Nb₄ZnAlC₂ (P-6m2, no. 187) by r²SCAN → heat of formation -0.54 eV per atom
chalcopyrite CuBSe₂ (I-42d, no. 122), ε_biax = +1% in the (100) plane by HSE → E_onset (α = 10 μm⁻¹) 3.597 eV, reflectance R at λ = 589 nm 23.13 %, optical constant n at 589 nm 2.853, k (589 nm) 0.000, optical constant n at 193 nm 2.063, k (193 nm) 1.734
PbSnS2 (Amm2), -0.5% biaxial strain in the (001) plane by rVV10 → V/N 25.9 Å³ per atom
hexagonal Pd₂Si, (11-20) in-plane biaxial strain of -3%, no out-of-plane cell relaxation by HISS → calculated band gap 0.00 eV [expt.: unstrained Pd2Si (P-62m): band gap 0 eV (a metal, no gap)]
MnFeHfSi₂ (I-4m2, no. 119) by PET-OMat-S (machine-learned potential) → VRH shear modulus G 74.26 GPa, Hill-averaged Young's modulus 194.6 GPa, elastic stiffness c11 232.7 GPa, elastic stiffness c12 151.5 GPa, elastic stiffness c13 125.6 GPa, elastic stiffness c33 269.0 GPa
PtCoO₂ delafossite by HISS → calculated band gap 0.00 eV [expt.: band gap 0 eV (delafossite 3R, metallic, no gap)]
brookite TiO2 (Pbca) by GFN1-xTB (tight binding) (remark: doubtful) → conduction-band effective mass 2.82 m_0 [expt.: TiO2 (anatase, I41/amd): electron mass 1 m_e (approximate)]
C11H17NS3 (P1) by evGW@r2SCAN → calculated band gap 6.51 eV
CrPt6As (P4/mmm) by rSCAN → net spin moment 0.51 Bohr magnetons per atom
SbGaS₂Se (Cm, no. 8) by HSE → calculated band gap 1.66 eV
LiZrCoPb (F-43m, no. 216) by r²SCAN → calculated band gap 1.05 eV
Sb₄As₂SeS₂ (P1, no. 1), ordered P1 structure by GGA-PBEsol → heat of formation -0.09 eV per atom
Ce₂MnIr₄As₃ (P-4m2, no. 115) by GGA-PBEsol (remark: not the ground state; without LO-TO splitting) → highest Γ-point phonon frequency 308 cm^-1
MnCoB₂ (Pmc2₁, no. 26), under an applied pressure of 8 GPa by GGA-PBEsol → net spin moment 0.46 Bohr magnetons per atom [expt.: Co0.5Mn0.5B (alloy, Pnma) at ambient pressure: saturation moment per atom 0.4245 μB (VSM)]
tetragonal WO3 (P4/ncc), -1.5% uniaxial strain along [001] by GGA-PBEsol (remark: doubtful: the cell's symmetry or starting geometry may have kept it from a lower structure) → V/N 13.8 Å³ per atom [expt.: unstrained WO3 (P4/ncc): volume 13.74 Å³/atom (diffraction)]
AgInSn (R3m, no. 160) by PET-OMAD-S (machine-learned potential) (remark: doubtful: it relaxed to a cell whose proportions differ from the given one's by over 8%) → elastic stiffness c11 64.59 GPa, elastic stiffness c12 51.79 GPa, elastic stiffness c13 56.79 GPa, elastic stiffness c33 73.24 GPa, elastic stiffness c44 -2.42 GPa
Ga₂AlN₂P (P3m1, no. 156), under an applied pressure of 15 GPa by GGA-PBEsol → density of states within about 0.2 eV of the Fermi energy 0.126 states/eV per atom
URuB₄ (Cmmm, no. 65), +1% strain applied along the [001] axis by r²SCAN → longest U–neighbour distance in the first coordination sphere 3.115 Å, mean lateral strain ε_lat -0.235 %
HfMn₂Ga₄ (Immm, no. 71) by r²SCAN → net spin moment 1.03 Bohr magnetons per atom
VP4 (C2/c), +0.5% biaxial strain in the (100) plane by LDA → density of states within about 0.2 eV of the Fermi energy 0.488 states/eV per atom
SnCd₃SeTe₃ (Amm2, no. 38), sheared by +1.5% between the [100] and [010] axes by GGA-PBEsol → density of states within about 0.2 eV of the Fermi energy 0.129 states/eV per atom, total energy per atom referenced to zero strain 0.255 meV atom⁻¹, shear component of the stress tensor 0.150 GPa
Sr₂Ca₂Sb₂Te (I4/mmm, no. 139) by MS1 → calculated minimum direct band gap 0.904 eV
Sr₁₂Ag₂TlIn (Cmmm, no. 65) by r²SCAN → heat of formation -0.20 eV per atom
Ni₉AuSn₂ (P4/mmm, no. 123) by MACE-MPA-0 (machine-learned potential) → V/N 12.8 Å³ per atom
BaAgBi (P6₃/mmc, no. 194), (11-20) in-plane biaxial strain of +3%, no out-of-plane cell relaxation by PBE0 (remark: doubtful: the k-points may have missed a band edge, or a crossing of bands) → calculated band gap 0.76 eV
K₂HfRuO₆ (Fm-3m, no. 225) by LDA (remark: doubtful: it includes the strain energy of another functional's geometry) → heat of formation -2.42 eV per atom
VZnCd₂Pb₃ (C2/m, no. 12) by GGA-PBEsol (remark: not the ground state) → heat of formation 0.37 eV per atom
CdSnCl₆ (R-3, no. 148) by mBEEF (remark: doubtful) → hole conductivity effective mass (directional harmonic mean) 2.444 m_0
Ta₄Pt₅Pd (P4/mmm, no. 123), +1.5% strain applied along the [100] axis by r2SCAN+rVV10 → density of states within about 0.2 eV of the Fermi energy 0.609 states/eV per atom, longitudinal stress in uniaxial tension (+) or compression (−) 4.648 GPa
Zr₂Sn (I4/mcm, no. 140) by RPA@r2SCAN → heat of formation -0.53 eV per atom
RhSn (Pnma, no. 62), ε_biax = +1.2% in the (100) plane by r²SCAN → density of states within about 0.2 eV of the Fermi energy 0.396 states/eV per atom, total energy per atom referenced to zero strain 2.260 meV atom⁻¹, mean in-plane normal stress in the tension-positive convention 1.689 GPa
YNbO4 (I41/amd) by GGA-PBEsol → conduction-band effective mass 0.99 m_0